Calculated properties

tetragonal barium palladium phosphide (BaPd$_{2}$P$_{4}$) in #139 by RPA@r2SCAN → ΔH$_{f}$ -0.68 eV/atom
Zn6Se2Te3S in C2 by DFT-PBEsol → ΔH$_{f}$ -0.28 eV/atom
SrAcInO4 in I4mm by r2SCAN+D4 (remark: doubtful: it includes the strain energy of another functional's geometry) → ΔH$_{f}$ -2.83 eV/atom
hexagonal Zr-Cu-Al compound ZrCuAl in #187 by SevenNet-0 (machine-learned potential) (remark: doubtful) → ΔH$_{f}$ -0.39 eV/atom
tetragonal ordered Sr$_{0.8}$Ca$_{0.2}$O in #87 by DFT-HSE06 → ΔH$_{f}$ -2.79 eV/atom
tetragonal lithium calcium nitride (LiCaN) in #131 by PET-OMat-S (machine-learned potential) → ΔH$_{f}$ -0.69 eV/atom [measured: LiCaN (Pnma): formation enthalpy = -217 kJ/mol (powder, high-temperature oxide melt drop solution calorimetry)]
tetragonal VSiSb in #129 by SCAN (remark: doubtful: it includes the strain energy of another functional's geometry) → ΔH$_{f}$ -0.30 eV/atom
Hf4Zr in I4/m by SevenNet-l3i5 (machine-learned potential) → ΔH$_{f}$ 0.02 eV/atom